Calculated properties

tetragonal ordered Ta2.5Nb2.5Mo (space group #123); r²SCAN; atomic volume 18 A^3/atom
monoclinic AlVSe2O8 (space group #14); r²SCAN+U+rVV10; atomic volume 12 A^3/atom
monoclinic AgZn2GaSe4 (space group #8); r²SCAN+rVV10; atomic volume 24 A^3/atom
double perovskite strontium aluminum tantalate; r²SCAN0; atomic volume 12 A^3/atom
orthorhombic ScCoRu (space group #74); revTPSS; atomic volume 15 A^3/atom
trigonal Mo2Si (space group #162); r²SCAN; atomic volume 18 A^3/atom
C40 TaSi2 (space group P6422); r²SCAN+rVV10; atomic volume 14 A^3/atom; vs experimental value: volume = 14.47 Å³/atom (diffraction)
orthorhombic Ti2Zn3Al3 (space group #47); r²SCAN; atomic volume 15 A^3/atom
rhombohedral Ru4Rh5 (space group #166); r²SCAN; atomic volume 14 A^3/atom
hexagonal Tm3NiRhIn4 (space group #174); r²SCAN+rVV10; atomic volume 21 A^3/atom
hexagonal La3AgSnS7 (space group #173); r²SCAN+rVV10; atomic volume 24 A^3/atom
chalcopyrite copper aluminum disulfide (space group #122); r²SCAN+rVV10; atomic volume 18 A^3/atom; vs experimental value: volume = 18.57 Å³/atom (diffraction)
rhombohedral HfBr (space group #166); r²SCAN+D4; atomic volume 25 A^3/atom
orthorhombic IrSbS (space group #29); r²SCAN+rVV10; atomic volume 18 A^3/atom; vs experimental value: volume = 18.23 Å³/atom (diffraction)
monoclinic Sr2V3O9 (space group #9); r²SCAN; atomic volume 13 A^3/atom
tetragonal Sc3InS6 (space group #141); r²SCAN+rVV10; atomic volume 23 A^3/atom